Calculations on TaMg<sub>3</sub>O<sub>4</sub> (space group Cmmm) with DFT-r2SCAN yield a density of states within about 0.4 eV of the Fermi energy of 0.302 states/eV per atom.

With OFR2, we obtain for Pt<sub>2</sub>Nb<sub>2</sub>GeSi (space group Pmc2<sub>1</sub>) a density of states within about 0.4 eV of the Fermi energy of 0.566 states/eV per atom.

With DFT-PBEsol, we obtain for LaCoNb2O7Br (space group P4/mmm) (-1.5% biaxial strain in the (001) plane) a density of states within about 0.4 eV of the Fermi energy of 0.359 states/eV per atom, a spin polarization near E<sub>F</sub> of -66.75 %, a maximum spin magnetic moment on a single atom of 2.393 μB, a strain energy of 4.197 meV per atom and an avg. in-plane stress (+ = tension) of -3.015 GPa.

Calculations on Ba5Sr3Ca2Zn2 (space group I4mm) (I4mm order with 47% unlike pairs) with rev-vdW-DF2 yield a density of states within about 0.4 eV of the Fermi energy of 1.182 states/eV per atom.

Calculations on Co<sub>3</sub>Y (space group R-3m) (ε_[0001] = +1.6%, uniaxial) with DFT-PBEsol yield a density of states within about 0.4 eV of the Fermi energy of 1.327 states/eV per atom, a spin polarization near E<sub>F</sub> of -55.73 %, a maximum spin magnetic moment on a single atom of 1.433 μB, a strain energy of 1.722 meV per atom and a uniaxial normal stress (compression negative) of 2.681 GPa. Experiment gives unstrained Co3Y (R-3m) an ordered moment of 0.55 μB (single crystal, for Co, polarised neutron diffraction).

Calculations on Sc2Ta2BC2 (space group P1) (on the lattice of Sc2Mo2BC2) with DFT-PBEsol yield a density of states within about 0.4 eV of the Fermi energy of 0.471 states/eV per atom.

Calculations on Ga<sub>5</sub>BP<sub>4</sub>Sb<sub>2</sub> (space group P3m1) with MS1 yield a density of states within about 0.4 eV of the Fermi energy of 0.111 states/eV per atom.

With DFT-PBEsol, we obtain for PtNi7Si8 (space group Cm) a density of states within about 0.4 eV of the Fermi energy of 0.282 states/eV per atom.

With r2SCAN+D3(BJ)-ATM, we obtain for BiBa<sub>4</sub>O<sub>6</sub> (space group R-3c) a density of states within about 0.4 eV of the Fermi energy of 0.235 states/eV per atom.

With vdW-DF2, we obtain for WCrSi4C6 (space group P3m1) a density of states within about 0.4 eV of the Fermi energy of 0.260 states/eV per atom, a spin polarization near E<sub>F</sub> of 9.17 % and a maximum spin magnetic moment on a single atom of 1.946 μB.

Calculations on Ta2WMoSe8 (space group P-6m2) (-0.8% uniaxial strain along [11-20]) with SOGGA yield a density of states within about 0.4 eV of the Fermi energy of 0.366 states/eV per atom.

Calculations on Al<sub>2</sub>In<sub>4</sub>N<sub>3</sub>As<sub>3</sub> (space group P3m1) (lattice parameters set to In<sub>4</sub>Ga<sub>2</sub>N<sub>3</sub>As<sub>3</sub> values) with DFT-r2SCAN yield a density of states within about 0.4 eV of the Fermi energy of 0.107 states/eV per atom.

With DFT (LDA), we obtain for CoO (space group F-43m) (parallel spin alignment) a density of states within about 0.4 eV of the Fermi energy of 1.097 states/eV per atom, a spin polarization near E<sub>F</sub> of 20.08 % and a maximum spin magnetic moment on a single atom of 1.305 μB. Measurements on CoO (NaCl type) find an ordered moment of 3.8 μB (for Co, low temperature, type 2 structure, moment 11.5 deg from [001], neutron diffraction).

With rev-vdW-DF2, we obtain for MoSeTe (space group P1) a density of states within about 0.4 eV of the Fermi energy of 0.331 states/eV per atom.

Calculations on Mn4Co8ZnIn3 (space group Pm-3m) (+0.5% biaxial strain in the (110) plane) with DFT-r2SCAN yield a density of states within about 0.4 eV of the Fermi energy of 0.903 states/eV per atom, a spin polarization near E<sub>F</sub> of -46.90 % and a maximum spin magnetic moment on a single atom of 3.611 μB.

With DFT-HSE06, we obtain for Zr3TaC2 (space group Pm) a density of states within about 0.4 eV of the Fermi energy of 0.492 states/eV per atom.

With DFT-PBEsol, we obtain for Re3SnS4Te4 (space group #160) a density of states within about 0.4 eV of the Fermi energy of 0.406 states/eV per atom.

With DFT-PBEsol, we obtain for a sheet of H2CoO2 (spins up-up-down) a density of states within about 0.4 eV of the Fermi energy of 0.672 states/eV per atom, a spin polarization near E<sub>F</sub> of -23.92 % and a maximum spin magnetic moment on a single atom of 2.514 μB.

With DFT (LDA), we obtain for Sc<sub>2</sub>Fe<sub>2</sub>CSn<sub>2</sub> (space group C2/m) (spin polarisation off) a density of states within about 0.4 eV of the Fermi energy of 0.807 states/eV per atom.

Calculations on Al<sub>8</sub>Cu<sub>3</sub>Ru (space group C222) with WC yield a density of states within about 0.4 eV of the Fermi energy of 0.403 states/eV per atom.

Calculations on C<sub>2</sub>H<sub>3</sub>HgClN (space group P2<sub>1</sub>/m) with vdW-DF-cx yield a density of states within about 0.4 eV of the Fermi energy of 0.085 states/eV per atom.

With DFT-r2SCAN, we obtain for AgCuHgGeSe4 (space group Ama2) (-2.4% uniaxial strain along [100]) a density of states within about 0.4 eV of the Fermi energy of 0.363 states/eV per atom, a strain energy of 1.391 meV per atom and a uniaxial normal stress (compression negative) of -0.806 GPa.

With DFT-r2SCAN, we obtain for Pt<sub>12</sub>Rh<sub>3</sub>Ir (space group Imm2) (lattice parameters set to IrRh<sub>3</sub>Al<sub>12</sub> values) a density of states within about 0.4 eV of the Fermi energy of 1.391 states/eV per atom.

With WC, we obtain for WTaN<sub>2</sub> (space group P-3m1) (lattice parameters set to TaNbN<sub>2</sub> values) a density of states within about 0.4 eV of the Fermi energy of 0.375 states/eV per atom.

With vdW-DF-cx, we obtain for LaIn2O4 (space group Cmcm) a density of states within about 0.4 eV of the Fermi energy of 0.233 states/eV per atom.

Calculations on V<sub>3</sub>TaO<sub>8</sub> (space group R-3) (lattice parameters set to TaIr<sub>3</sub>O<sub>8</sub> values) with DFT-PBEsol yield a density of states within about 0.4 eV of the Fermi energy of 0.612 states/eV per atom, a spin polarization near E<sub>F</sub> of 99.06 %, a G<sub>VRH</sub> of 82.07 GPa, an isotropic Young's modulus in the Voigt–Reuss–Hill (VRH) scheme of 218.2 GPa, an elastic stiffness c11 of 344.9 GPa and an elastic stiffness c12 of 145.4 GPa.

Calculations on Co<sub>3</sub>Ti<sub>2</sub>Ge (space group P6<sub>3</sub>/mmc) with DFT (LDA) yield a density of states within about 0.4 eV of the Fermi energy of 1.159 states/eV per atom.

With AM05, we obtain for NbVO<sub>4</sub> (space group P2<sub>1</sub>/m) (applied [001]–[100] shear of +4.5%) a density of states within about 0.4 eV of the Fermi energy of 0.352 states/eV per atom, a spin polarization near E<sub>F</sub> of 65.57 % and a maximum spin magnetic moment on a single atom of 1.510 μB.

With rev-vdW-DF2, we obtain for Lu2Br5 (space group P21/m) (-1.5% uniaxial strain along [010]) (remark: doubtful: the average over energy may be far from the value at the Fermi level itself, and can even change the other way) a density of states within about 0.4 eV of the Fermi energy of 0.361 states/eV per atom.

With DFT-r2SCAN, we obtain for Pt<sub>3</sub>Co (space group C2/m) (collinear up-up-down state) a density of states within about 0.4 eV of the Fermi energy of 0.959 states/eV per atom, a spin polarization near E<sub>F</sub> of -10.72 %, a maximum spin magnetic moment on a single atom of 2.213 μB and an energy relative to the state initialized with parallel spins of 50.61 meV per Co atom. In experiments on Pt3Co (Pm-3m), the ordered moment is 1.64 μB (for Co, polarized neutron diffraction).

With DFT-r2SCAN, we obtain for Y2C3 (space group I-43d) (+2.4% uniaxial strain along [001], other dimensions held) a density of states within about 0.4 eV of the Fermi energy of 0.339 states/eV per atom, a strain energy of 5.829 meV per atom and a uniaxial normal stress (compression negative) of 5.499 GPa.

With DFT (LDA), we obtain for AgCu<sub>2</sub>La<sub>8</sub> (space group C2/m) (under biaxial strain of -0.8% in the (010) plane) a density of states within about 0.4 eV of the Fermi energy of 1.175 states/eV per atom.